First-principles data

compound	symmetry	system	theory	remark	average volume per atom [Å3/atom]	measured
ordered In₀.₂₅Ga₀.₂₅Al₀.₅N	No. 156	-	PET-OMat-S (machine-learned potential)	-	12	-
Sr₃Al₂Sn₂	No. 71	under biaxial strain of +1.5% in the (001) plane	MACE-MPA-0 (machine-learned potential)	-	32	unstrained Sr3Al2Sn2 (Immm): volume = 31.21 Å³/atom (diffraction)
Zr₂CN	No. 6	-	PET-MAD-S 1.6 (machine-learned potential)	-	13	-
YTaO4	Imm2	-	PET-OMAD-S (machine-learned potential)	-	22	YTaO4 (P2/c): volume = 12.22 Å³/atom (diffraction)
HfZrCN	No. 8	+1.6% strain applied along the [100] axis	LDA	-	12	-
tungsten mononitride	No. 194	-	PET-OMat-S (machine-learned potential)	-	10	WN (P-6m2): volume = 10.23 Å³/atom (diffraction)
Co₂PtPd	No. 65	-	PBE	-	13	-
ordered Ba₂Mo₀.₅W₀.₅CrO₆	No. 139	-	MACE-MPA-0 (machine-learned potential)	not the ground state	14	-
ordered Na₀.₅Li₀.₅C	No. 44	under biaxial strain of +3% in the (010) plane	PBE	-	16	-
zirconium silicate	No. 216	at 1.5 GPa	MACE-MPA-0 (machine-learned potential)	-	24	ZrSiO4 (I41/amd) at ambient pressure: volume = 10.88 Å³/atom (diffraction)
MnCo3	P63/mmc	-	PBEsol	doubtful: the run may have ended in a false, metastable or unconverged electronic or spin state	10	-
GeSi₅	No. 119	-	PET-OMAD-S (machine-learned potential)	-	20	-
Co₄GeP	No. 187	-	SevenNet-0 (machine-learned potential)	-	11	-
LaPdGa₂	No. 65	-	PBE	-	22	-
rutile GeO2	P42/mnm	-	rigid-ion Morse (force field)	-	9	volume = 9.26 Å³/atom (diffraction)
ordered Zr₀.₂₅Ti₀.₇₅N	No. 166	under biaxial strain of +1.6% in the (0001) plane	PBEsol	-	10	-
TiCrC₂	No. 166	-2.4% strain applied along the [0001] axis	PET-OMat-S (machine-learned potential)	-	9	-
AuCuSn₂	No. 44	-	SevenNet-0 (machine-learned potential)	-	22	-
ScCu₃In₂O₆	No. 12	under biaxial strain of -1.2% in the (001) plane	MACE-MPA-0 (machine-learned potential)	-	14	-
ZnTe	F-43m	-	WC	-	29	volume = 28.22 Å³/atom (diffraction)
1T-platinum diselenide	-	-	LDA	-	19	volume = 20.18 Å³/atom (diffraction)
CsCl-type AgLi	-	-	PBE	-	16	volume = 15.90 Å³/atom (diffraction)
Fe₂Co₂PdNi₃	No. 25	-	PET-OMat-S (machine-learned potential)	-	12	-
Ba₃B₆Ge₂O₁₆	No. 2	under biaxial strain of +2% in the (001) plane	PET-OMAD-S (machine-learned potential)	-	12	unstrained Ba3B6Ge2O16 (P-1): volume = 11.74 Å³/atom (293 K, diffraction)